rock-salt CaS [Fm-3m], -1% uniaxial strain along [001] by revPBE → calculated band gap 2.5 eV [experiment: unstrained CaS (cubic, Fm-3m): band gap 4.52 eV (single crystal, indirect, optical absorption)]
AlBSb₂ [R3m], P = 3 GPa by DFT-r2SCAN (remark: doubtful: so small a gap may close between the k-points) → calculated band gap 0.0 eV
niobium phosphide [I4₁md], +3% uniaxial deformation along [001], cell otherwise fixed by DFT-r2SCAN → calculated band gap 0.0 eV [experiment: unstrained NbP (I41md): band gap 0 eV (a metal, no gap)]
Zr₃Ge₃N₈ [R3] by DFT-PBE → calculated band gap 1.2 eV
KNbWO₆ [Imma] by HSE06@PBE → calculated band gap 4.5 eV
BaSr₂O₃ [P3̄m1] by DFT-PBEsol → calculated band gap 2.7 eV
TlScS₂ [P6₃/mmc] by DFT-HSE06 → calculated band gap 1.3 eV [experiment: band gap 1.51 eV (optical)]
PbTi₂GeO₆ [P4mm] by DFT (LDA) → calculated band gap 1.3 eV
cadmium germanium nitride [P3m1] by DFT-PBEsol → calculated band gap 0.0 eV
CdZnS2 [P-4m2], -3% biaxial strain in the (001) plane by mBJ → calculated band gap 2.9 eV
CdHgSTe [R3m] by DFT-HSE06 (remark: doubtful: the step to a band edge, which was taken from another method's bands, may not hold here) → calculated band gap 0.0 eV
BaMg₂Bi₂ [P3̄m1] by DFT-PBE → calculated band gap 0.6 eV
Y2GeSiO7 [Cm], -0.75% uniaxial strain along [001] by vdW-DF-cx → calculated band gap 4.4 eV
CoNiSi₄ [R3̄m], +0.5% (101̄0) biaxial strain by revPBE → calculated band gap 0.0 eV
GaB5N3Sb3 [C2], at 1.5 GPa by optB88-vdW → calculated band gap 0.4 eV
Li₃Cl₂Br [P6̄m2] by DFT-PBE → calculated band gap 4.6 eV
MnFe₂ [C2/m], -0.8% (010) biaxial strain by DFT-PBEsol → calculated band gap 0.0 eV
CuMg₄As₃ [P6̄m2] by PBE+D3 → calculated band gap 0.0 eV
CdAg₂Sn [Fm3̄m], keeping the ZnAg₂Sn lattice by DFT-PBEsol → calculated band gap 0.0 eV
Hf2Sn2TeS3Se4, sheet, +2% biaxial strain in its plane by DFT-PBEsol → calculated band gap 0.3 eV
Mg2Pb3Se5 [I4/mmm] by DFT (LDA) → calculated band gap 0.6 eV
KAgVF₆ [F4̄3m], keeping the KNaVF₆ lattice by PBE+U → calculated band gap 0.0 eV
KH₂PO₃Te [Cm], ε_[010] = -1.2%, uniaxial by DFT-r2SCAN → calculated band gap 3.5 eV
Ag₃BSe₃ [R3̄c] by HSEsol → calculated band gap 0.8 eV
Pd3P2S8 [P-3m1], -1.5% biaxial strain in the (0001) plane by PBE0@PBE → calculated band gap 3.2 eV [experiment: Pd3P2S8 (P-3m1): optical gap 2.0 eV (roughly, at 300 K, from a Tauc plot of transmittance, on an exfoliated single crystal)]
ordered Mg₀.₂₅Zn₀.₇₅O [P3m1], +2% (0001) biaxial strain by WC → calculated band gap 1.1 eV [experiment: Mg0.25Zn0.75O (alloy, P63mc): band gap 3.83 eV (film, optical absorption)]
GeSi₅ [P3m1], P = 4 GPa by HSE06@PBE → calculated band gap 1.1 eV
ordered MoS₁.₇₅Se₀.₂₅ [Pm] by HSE06@PBE → calculated band gap 1.2 eV
Ag₂In₂Sn [Cm] by DFT-PBE → calculated band gap 0.0 eV
HfTiO4 [Pc] by DFT-PBEsol → calculated band gap 3.1 eV [experiment: HfTiO4 (orthorhombic, Pbcn): optical gap 3.42 eV (film, annealed, indirect allowed transition, XPS Hf:Ti 0.38:0.62, optical absorption)]
CdMnO₂ [R3̄m], P = 15 GPa by DFT-r2SCAN → calculated band gap 0.0 eV
ZnCdAl₄O₈ [F4̄3m] by HSE06@PBE → calculated band gap 4.9 eV